DFT results

- LiAuSb [F-43m, No. 216]: DFT (PBEsol) total magnetic moment per atom 0.00 μB per atom
- mercuric fluoride [P-62m, No. 189]: r2SCAN+D4 volume per atom 12.7 Å3/atom [experiment: HgF2 (Fm-3m): volume = 14.17 Å³/atom (diffraction)]
- NaCl-type yttrium antimonide: r2SCAN meta-GGA r2SCAN plasma frequency 2.11 eV, 300 K resistivity of 8-nm-wide square nanowires calculated with the r²SCAN functional 94.3 μΩ-cm, r2SCAN electron-phonon resistivity at 77 K in the Ziman approximation 3.85 μΩ-cm, phonon-limited temperature coefficient of resistivity α (r2SCAN, 300 K) 0.36 % per K, r2SCAN Drude scattering time τ at 300 K 45.4 fs, resistivity anisotropy ρ_max/ρ_min (r2SCAN) 1
- Zr2Al [I4/mmm, No. 139]: DFT (PBE) density ρ 5.57 g/cm3, energy above the convex hull of competing phases 92 meV/atom, cohesive energy per atom 5.56 eV atom⁻¹, D(E_F) 0.86 per eV per atom [experiment: Zr2Al (phase not stated): density = 5.654 g/cm³ (X-ray density)]
- Pt2P3S [P-1, No. 2]: r2SCAN meta-GGA density ρ 8.17 g/cm3, energy above the convex hull of competing phases 89 meV/atom, cohesive energy per atom 4.70 eV atom⁻¹
- KF [Fm-3m]: r2SCAN meta-GGA density ρ 2.57 g/cm3, energy above the convex hull of competing phases -549 meV/atom, cohesive energy per atom 3.79 eV atom⁻¹ [experiment: density = 2.524 g/cm³ (carobbiite, calculated from X-ray cell), cohesive energy = 731 kJ/mol (heats of formation)]
- Tl4ZnCl6 [R-3c, No. 167]: HSE06 hybrid DFT calculated energy band gap 4.13 eV
- Rb4WRe2O12 [P-3]: r2SCAN meta-GGA volume per atom 19.6 Å3/atom
- ZrRh [Cmcm, No. 63]: r2SCAN meta-GGA volume per atom 18.0 Å3/atom [experiment: ZrRh (Pm-3m): volume = 17.89 Å³/atom (diffraction)]
- HgAl2S4 [I-4, No. 82]: r2SCAN meta-GGA calculated energy band gap 2.49 eV
- Sr6GaGe [R-3, No. 148]: r2SCAN meta-GGA total magnetic moment per atom 0.00 μB per atom
- Na2NO3F [Pnma]: a learned potential, on a structure that the potential relaxed and DFT didn't MLIP-relaxed volume (no DFT relaxation) 13.03 Å3/atom, formation energy from a machine-learning potential on its own relaxed structure without DFT relaxation -1.510 eV atom⁻¹, MLP-predicted formation energy with respect to competing phases for a structure relaxed by the MLP only, without DFT 56 meV/atom